DFT results

We ran r2SCAN on K2LiScBr6 in I4/m and found that its volume is 29.7 Å³ per atom.
We ran HSE06 on VW in Fd-3m (-0.75% biaxial strain in the (111) plane) (remark: without LO-TO splitting) and found that its top optical phonon is 309 cm⁻¹.
When Pb7Se6Te in R3m is calculated with B1WC, the calculated band gap is 1.39 eV.
When WCuAl4 in P4/mmm is calculated with MACE-MPA-0 (machine-learned potential), the volume is 16.9 Å³ per atom.
We ran PBEsol on NbCr3C4 in Pm-3m and found that its Poisson's ratio (Hill average) is 0.256, its longitudinal speed of sound in a polycrystal is 8.124 km/s, its transverse speed of sound in a polycrystal is 4.650 km/s and its elastic Debye temperature is 735.2 K.
We ran r2SCAN on BaSnF6 in Fm-3m (biaxially strained by +0.8% in the (001) plane) and found that its density is 3.194 g/cm³, its mean distance to the nearest neighbour is 2.051 Å, its shortest distance from Ba to its first shell of neighbours is 2.581 Å, its longest distance from Ba to its first shell of neighbours is 2.619 Å and its strain normal to the (001) plane is -0.134 %.
When Ba2RuCuN in P4/mmm is calculated with HSEsol, the volume is 23.8 Å³ per atom.
When BaPb3S4 in Cmmm (uniaxial strain ∥ [010]: -0.8%) is calculated with PET-MAD-S 1.6 (machine-learned potential), the energy relative to the unstrained cell is 0.733 meV/atom and the uniaxial stress, positive in tension is -1.022 GPa.
When BeCN2 in I-42d (at a pressure of 6 GPa) is calculated with BLYP, the calculated smallest direct gap is 4.446 eV.
We ran PBEsol on FeAgNi in I4mm (constrained to the FeRhNi lattice) (remark: without LO-TO splitting) and found that its top optical phonon is 302 cm⁻¹.
We ran HSE06 on BaSrF4 in P4/mmm and found that its calculated smallest direct gap is 8.884 eV.
We ran WC on Mn2CoAl in F-43m and found that its net moment is 1.66 μB per atom. When it is measured, the net moment is 0.482 μB/atom (on a polycrystal).
When Ge4TeSe3 in R3m is calculated with r2SCAN (remark: doubtful: it includes the strain energy of another functional's geometry), the energy of mixing from GeTe and GeSe in the R3m structure is 16.36 meV/atom.
When LaVO4 in I41/a is calculated with PET-OMAD-S (machine-learned potential), the highest zone-centre vibration of the computed cell is 803.5 cm⁻¹.
We ran r2SCAN+rVV10 on 1T-HfSe2 in P-3m1 and found that its lowest optical phonon at the zone centre (negative if imaginary) is 106.4 cm⁻¹.
We ran HSE06 on ScHf3N2S2 in P3m1 and found that its volume is 14.2 Å³ per atom.
When Ba2TiFeO6 in Fm-3m is calculated with LDA, the net moment is 0.36 μB per atom.
We ran SOGGA on Ag2Zn3 in P-3m1 and found that its volume is 16.7 Å³ per atom.
We ran HSE06 on KCoO2 in P4/nmm (biaxially strained by -2% in the (001) plane) (remark: not the ground state) and found that its lowest optical phonon at the zone centre (negative if imaginary) is 105.4 cm⁻¹.
We ran SOGGA on NiCu2Sn2 in P-6m2 and found that its calculated band gap is 0.00 eV.
When spinel CdIn2O4 (+1% axial strain along [001] at fixed cross-section) is calculated with PBEsol, the lowest optical phonon at the zone centre (negative if imaginary) is 82.73 cm⁻¹.
When MgCu2SbS4 in I-42m is calculated with PET-OMat-S (machine-learned potential), the elastic constant C11 is 76.08 GPa, the elastic constant C12 is 55.01 GPa, the elastic constant C13 is 50.59 GPa, the elastic constant C33 is 77.61 GPa and the elastic constant C44 is -1.88 GPa.
When GaAl3BAs5 in R3m ((0001) biaxial strain, ε∥ = -2.25%, ε⊥ = 0) is calculated with PET-OMat-S (machine-learned potential), the lowest optical phonon at the zone centre (negative if imaginary) is 47.27 cm⁻¹.
We ran r2SCAN on Ba2VO4 in I4/mmm (+3% biaxial strain in the (100) plane, other dimensions held) (remark: without LO-TO splitting) and found that its top optical phonon is 552 cm⁻¹.